Simulation summary

PBE run on trigonal Na₂ThP₂ [P3̄m1, No. 164] finished: density = 4.56 g/cm³, energy above competing phases = -6 meV/atom, cohesive energy = 3.96 eV/atom
r2SCAN run on tetragonal Mo₅AlSi₉ [I4, No. 79], treated as non-magnetic finished: formation energy = -0.46 eV per atom
evGW0 run on triclinic La₂PO₂ [P1̄, No. 2] finished: calculated band gap = 1.37 eV
r2SCAN+rVV10 run on tetragonal TlSn₂Cl₅ [I4/mcm, No. 140] finished: volume = 27.1 Å³ per atom
r2SCAN+U run on Sr2NiO3 [Immm] finished: formation energy = -2.40 eV per atom
r2SCAN run on cubic antiperovskite Ca₃GeO [Pm3̄m, No. 221] finished: magnetic moment = 0.00 μB per atom
r2SCAN run on orthorhombic cesium lithium sulfate [Pnma, No. 62] finished: volume = 16.1 Å³ per atom; vs measured: volume = 16.19 Å³/atom (diffraction)
r2SCAN run on HoCu4Cd [F-43m] (remark: 4f moments left out) finished: magnetic moment = 0.00 μB per atom
an optimally tuned hybrid (PBE-based) run on orthorhombic Ca(OH)I [Pnma, No. 62] finished: tuned share of exact exchange at short range = 47.1 %, spread of the Wannier function that it's tuned on = 2.50 Å²
VASP (PBE+U) run on Au(100)|NiO|NiO|MgO at +0.6% strain finished: work function = 3.33 eV, ordering energy = 48.0 meV, work of separation = 0.389 J/m²
r2SCAN run on tetragonal Th₂Zn₄Sb₃N₂ [I4/mmm, No. 139] finished: formation energy = -0.79 eV per atom
r2SCAN+rVV10 run on rhombohedral ScAs₂Te₂ [R3̄m, No. 166] finished: density = 5.66 g/cm³, energy above competing phases = 87 meV/atom, cohesive energy = 3.69 eV/atom, states at Fermi level = 0.31 per eV per atom
r2SCAN+D4 run on monoclinic LiMoO₃Cl [P2₁/m, No. 11] finished: volume = 14.7 Å³ per atom
HSE06 run on orthorhombic Be₃Te₂Se [Cmc2₁, No. 36] finished: calculated least direct gap = 3.24 eV, density = 4.89 g/cm³, energy above competing phases = 26 meV/atom
HSE (33% exact exchange) defect energies with mass action run on (Li, Ag)-codoped CuGaSe₂ (10^16 and 10^20.7 cm⁻³, respectively) annealed at 400 °C following growth at 710 °C with anion share 1, copper share 0.8 and a hydrogen partial pressure of 10^−2 bar finished: log10 of the compensating charge per cm³ = 16.43, supersaturation = -0.0860 eV
PBEsol run on OsZn4 [P-3m1] finished: magnetic moment = 0.00 μB per atom
Our DFT code (PBEsol) run on BN: monolayer hexagonal BN with 2 O added, and 1 B and 2 N removed, structure 708622 finished: energy from the start = -2.78 eV
HSE06 run on hexagonal ordered Sc₀.₅Al₀.₅N [P6₃mc, No. 186] finished: formation energy = -1.58 eV per atom
r2SCAN+rVV10 run on In2ThI6 [P21/c] finished: density = 5.33 g/cm³, energy above competing phases = 0 meV/atom, cohesive energy = 3.27 eV/atom
r2SCAN run on orthorhombic Zr₂GaAl₂Sn [Pmma, No. 51] finished: bulk modulus = 101 GPa
r2SCAN+rVV10 run on TlPbCuO2 [P21/m] finished: formation energy = -0.78 eV per atom
r2SCAN+rVV10 run on pyrochlore La2Hf2O7 [Fd-3m] finished: volume = 14.1 Å³ per atom
Our DFT code (r2SCAN) run on SnS, doped with 10^19 cm⁻³ Na, grown at 700 °C with anion share 1 finished: log10 of the holes per cm³ = 20.41, log10 of the compensating charge per cm³ = 15.13, log10 of the solubility per cm³ = 20.73, supersaturation = -0.469 eV
PBEsol run on trigonal thorium ditelluride [P3̄m1, No. 164] finished: formation energy = -1.06 eV per atom